SCAN gives wurtzite zinc sulphide [P6$_3$mc, no. 186] (under biaxial strain of -0.5% in the (0001) plane) an E$_{strained}$ − E$_{unstrained}$ of 0.736 meV atom⁻¹ and a direction-averaged in-plane stress σ$_{ip}$ (positive for tension) of -0.855 GPa. PET-MAD-S 1.6+D3(BJ) (machine-learned potential) gives trigonal Se [P3221] (remark: doubtful: it relaxed to a cell whose proportions differ from the given one's by over 8%) a volume per atom of 28 Å^3/atom. As measured, it has a volume of 27.10 Å³/atom (diffraction). PBEsol+D3(BJ) gives AlGa$_2$B$_3$N$_6$ [Amm2, no. 38] (remark: doubtful) a direction-averaged hole mass m$_h$ (harmonic mean) of 0.850 m0. rigid-ion Morse (force field) predicts that ordered Sn$_{0.75}$Si$_{0.25}$O$_2$ [R$\bar{3}$, no. 148] (under biaxial strain of +1.5% in the (10$\bar{1}$0) plane) has an E$_{strained}$ − E$_{unstrained}$ of 6.001 meV atom⁻¹ and a direction-averaged in-plane stress σ$_{ip}$ (positive for tension) of 6.051 GPa. PBE predicts that Fe$_9$Mo$_3$Nd [Imm2, no. 44] has a ΔE$_f$ of 0.0 eV/atom. SevenNet-l3i5 (machine-learned potential) gives Ru$_2$LaKO$_6$ [P4/mmm, no. 123] a stiffness matrix element C44 of 51.76 GPa, a Hill-averaged Poisson ratio of 0.343, a polycrystalline P-wave velocity of 6.272 km/s, a transverse elastic wave velocity in the polycrystal of 3.063 km/s and a Debye temperature (elastic) of 439.5 K. r2SCAN predicts that tin [Imma, no. 74] has a mean density of states in a window of roughly ±0.2 eV centred on E$_F$ of 0.437 states/eV per atom and an average Fermi velocity of 13.20 10⁵ m/s. BKS (force field) gives silica [I4$_1$/amd, no. 141] (-2.4% uniaxial strain parallel to [100]) (remark: without LO-TO splitting) a highest phonon wavenumber at q = 0 (without LO–TO splitting) of 1069 1/cm. When unstrained SiO2 (P42/mnm) is measured, the highest zone-centre phonon is 966.2 cm⁻¹ (Raman). PBE gives Hf3Zr2C5 [C2/m] (+0.8% uniaxial strain along [001]) a volume per atom of 13 Å^3/atom. MACE-MPA-0 (machine-learned potential) predicts that TaScB$_4$ [Pmmm, no. 47] has a B$_0$ of 259 GPa. PBEsol predicts that TeSe$_2$ [P4$_3$2$_1$2, no. 96] has a calculated band gap of 0.5 eV. PBEsol gives corundum-type chromium(III) oxide (under biaxial strain of -0.5% in the (0001) plane) a net magnetic moment μ of 0.0 μ_B/atom. PBE predicts that Y$_5$Si$_3$C [P6$_3$/mcm, no. 193] (remark: doubtful: the average over energy may be far from the value at the Fermi level itself, and can even change the other way) has a mean density of states in a window of roughly ±0.4 eV centred on E$_F$ of 0.569 states/eV per atom. PBEsol gives zirconium disulfide [I4$_1$/amd, no. 141] an energy difference ΔE with respect to the Fm$\bar{3}$m phase of -135.1 meV atom⁻¹. PET-OMat-S (machine-learned potential) predicts that Ga$_4$PAs$_2$Sb [Pm, no. 6] has a softest optical mode frequency at q = 0 (negative if unstable) of 47.70 1/cm. PBEsol predicts that GaIn$_2$P$_2$As [Imm2, no. 44] has a volume per atom of 24 Å^3/atom. PBE+D3(BJ) gives zinc-blende AlAs [F-43m] (+4.5% uniaxial strain along [001]) a softest optical mode frequency at q = 0 (negative if unstable) of 349.3 1/cm and a one-third of the trace of the high-frequency dielectric tensor of 9.515. Experiment gives unstrained AlAs (F-43m) an electronic permittivity of 8.5. rigid-ion Morse (force field) predicts that Zn$_5$MgO$_6$ [P31m, no. 157] (under biaxial strain of -0.75% in the (0001) plane) has an E$_{strained}$ − E$_{unstrained}$ of 0.754 meV atom⁻¹ and a direction-averaged in-plane stress σ$_{ip}$ (positive for tension) of -1.393 GPa. rVV10 gives Al3B3N4As2 [P3m1] (on the lattice of Al3B3N4P2) a mean density of states in a window of roughly ±0.4 eV centred on E$_F$ of 0.126 states/eV per atom. r2SCAN predicts that Ta$_2$AlLaO$_8$ [C2, no. 5] (+2% equibiaxial strain in (100), other strain components zero) (remark: doubtful) has a direction-averaged hole mass m$_h$ (harmonic mean) of 2.932 m0. PBE predicts that Ni$_3$CoFe$_4$ [I4/mmm, no. 139] has a mean density of states in a window of roughly ±0.2 eV centred on E$_F$ of 0.772 states/eV per atom, a spin polarization ratio near the Fermi energy of -47.43 % and a largest on-site spin moment of 2.707 μB. SevenNet-l3i5 (machine-learned potential) gives Ni$_2$ThGe$_2$ [I4/mmm, no. 139] a ΔE$_f$ of -0.7 eV/atom. PBEsol predicts that an atomically thin sheet of molybdenum diselenide (+2% in-plane uniaxial strain perpendicular to the shortest lattice vector, other dimensions fixed) has a CBM depth below vacuum of 3.9 eV. LDA predicts that ordered Hg$_{0.5}$Zn$_{0.5}$Te [P3m1, no. 156] (under biaxial strain of +0.75% in the (0001) plane) has an E$_{strained}$ − E$_{unstrained}$ of 0.932 meV atom⁻¹ and a direction-averaged in-plane stress σ$_{ip}$ (positive for tension) of 0.640 GPa. LDA gives monoclinic Re4Se5S3 [Cm] a mean density of states in a window of roughly ±0.4 eV centred on E$_F$ of 0.514 states/eV per atom. LDA predicts that VNCl [Cmmm] (at 6 GPa) has a mean density of states in a window of roughly ±0.2 eV centred on E$_F$ of 0.510 states/eV per atom, a spin polarization ratio near the Fermi energy of 37.51 % and a largest on-site spin moment of 0.628 μB. mBJ predicts that ordered Ga$_{0.5}$Al$_{0.5}$N [P3m1, no. 156] (under biaxial strain of +3.6% in the (0001) plane) has a calculated band gap of 3.1 eV. PBE predicts that Fe$_6$PrSi$_6$ [P6/mmm, no. 191] has a lattice parameter a of 4.983 Å and a unit cell dimension c of 7.925 Å. PBE predicts that BiAgO$_2$ [R$\bar{3}$m, no. 166] (under biaxial strain of +1% in the (0001) plane) has a direction-averaged hole mass m$_h$ (harmonic mean) of 1.541 m0. PET-MAD-S 1.6 (machine-learned potential) predicts that TaLa$_2$LiO$_6$ [P2$_1$/c, no. 14] (under biaxial strain of -2% in the (001) plane) has an E$_{strained}$ − E$_{unstrained}$ of 5.193 meV atom⁻¹ and a direction-averaged in-plane stress σ$_{ip}$ (positive for tension) of -3.406 GPa. LDA predicts that CuCsS$_2$ [Cmcm, no. 63] (remark: doubtful) has a direction-averaged hole mass m$_h$ (harmonic mean) of 1.709 m0. PBE gives AlGa$_5$As$_6$ [C222, no. 21] (under biaxial strain of +1% in the (001) plane) (remark: doubtful: the gap is so narrow that the bands may be inverted) a direction-averaged hole mass m$_h$ (harmonic mean) of 0.049 m0.